Calculated properties

formula & symmetry & system & experimental value & method & remark & result \\
\hline
CdCuZn₂ & P4/mmm, No. 123 & on the lattice of AgCuZn2 & - & r²SCAN & doubtful & ⟨vF⟩ 14.93 10⁵ m/s \\
CsHS (cesium hydrosulfide) & R3m, No. 160 & - & - & HSE & - & calculated VBM–CBM gap 4.23 eV \\
Ti5Ir3 & P4/mmm & - & - & GGA-PBEsol & - & incompressibility 205 GPa \\
ZnSe & Fm-3m & +3% biaxial strain in the (001) plane, other dimensions held & - & r²SCAN & - & electronic DOS in a window of about ±0.2 eV centered on the Fermi energy 0.297 states/eV per atom; ⟨vF⟩ 3.905 10⁵ m/s; E_strained − E_unstrained 17.40 meV per atom; mean in-plane normal stress in the tension-positive convention 4.541 GPa \\
Ba2Lu2O5 & P4/mmm & at 12 GPa & - & vdW-DF-cx & - & volume per atom 15.4 Å3/atom \\
HfTiMnRh & P4mm, No. 99 & - & - & GGA-PBEsol & - & volume per atom 14.7 Å3/atom \\
SnGeSi & P3m1, No. 156 & +2% biaxial strain in the (0001) plane & - & GFN1-xTB (tight binding) & - & E_strained − E_unstrained 6.985 meV per atom; mean in-plane normal stress in the tension-positive convention 2.140 GPa \\
Hg₂Zn₄S₃Te₃ & P3m1, No. 156 & - & - & GGA-PBEsol & - & elastic modulus C44 13.89 GPa; isotropic Poisson ratio (VRH) 0.347; longitudinal acoustic velocity (polycrystalline average) 3.583 km/s; aggregate shear-wave velocity VS 1.734 km/s; Debye temperature from elastic constants 197.2 K \\
Ca₂IrPt₃ & R-3m, No. 166 & - & - & r²SCAN & without LO-TO splitting & highest Γ-point phonon frequency 224 cm⁻¹ \\
Sc₂O₂S (scandium oxysulfide) & P6₃/mmc, No. 194 & - & - & sX-LDA & - & calculated VBM–CBM gap 2.91 eV \\
InGaAlP3 & Cmc21 & - & - & GGA-PBEsol & - & E_f -0.38 eV atom⁻¹ \\
Sr₃Se₂Te & P-3m1, No. 164 & - & - & GGA-PBEsol & - & harmonic average of the effective mass of holes over crystal directions 0.416 m_0; GH 26.35 GPa; Young's modulus (Voigt–Reuss–Hill average) 65.27 GPa; elastic modulus C11 74.38 GPa; elastic modulus C12 21.25 GPa \\
Cs₂PtCl₂Br₂ & Pmm2, No. 25 & - & - & PET-OMAD-S (machine-learned potential) & - & GH 6.17 GPa; Young's modulus (Voigt–Reuss–Hill average) 15.35 GPa; isotropic Poisson ratio (VRH) 0.245; longitudinal acoustic velocity (polycrystalline average) 2.057 km/s; aggregate shear-wave velocity VS 1.195 km/s; Debye temperature from elastic constants 117.4 K \\
Ti2MoS5Se & P3m1 & - & - & GFN1-xTB (tight binding) & doubtful: it relaxed to a cell whose proportions differ from the given one's by over 8% & volume per atom 18.0 Å3/atom \\
ScV₃N₄ & Cmmm, No. 65 & - & - & HSE & - & electronic DOS in a window of about ±0.2 eV centered on the Fermi energy 0.406 states/eV per atom \\
CeOsSi₃ & I4mm, No. 107 & - & - & r²SCAN & - & ρ 7.843 g cm⁻³; mean distance to the closest neighbouring atom 2.488 Å; unit-cell parameter a 4.193 Å; c lattice constant 9.984 Å; average distance from the Ce site to its 17 nearest neighbors 3.246 Å \\
MgYIn2O & P4/mmm & - & - & BEEF-vdW & doubtful: the cell and its end members may not have kept one structure & MgY₃O–MgIn₃O mixing energy (Pm-3m endmembers as reference) -243.0 meV per atom \\
Pd₂AgSn & P4/mmm, No. 123 & - & - & GGA-PBEsol & - & electronic DOS in a window of about ±0.2 eV centered on the Fermi energy 0.436 states/eV per atom; elastic modulus C11 145.6 GPa; elastic modulus C12 152.3 GPa; elastic modulus C13 130.4 GPa; elastic modulus C33 181.6 GPa; elastic modulus C44 44.15 GPa \\
VMoC & P31m, No. 157 & - & - & PET-OMat-S (machine-learned potential) & - & incompressibility 264 GPa \\
Cs2MoF5 & P4/mmm & - & - & TPSS & not the ground state; doubtful: it includes the strain energy of another functional's geometry & E_f -2.56 eV atom⁻¹ \\
HfZrSe₃Te & P3m1, No. 156 & - & - & rVV10 & without LO-TO splitting & highest Γ-point phonon frequency 238 cm⁻¹ \\
Zn₃InAlSeS₅ & R3, No. 146 & - & - & GGA-PBEsol & - & volume per atom 21.5 Å3/atom \\
insizwaite (platinum dibismuthide) & - & - & volume 25.09 Å³/atom (diffraction) & LDA & - & volume per atom 24.6 Å3/atom \\
FrRb₂I₂Br & Cm, No. 8 & - & - & HSE & doubtful: it includes the strain energy of another functional's geometry & FrRb₂Br₃–FrRb₂I₃ mixing energy (P-3m1 endmembers as reference) 7.871 meV per atom \\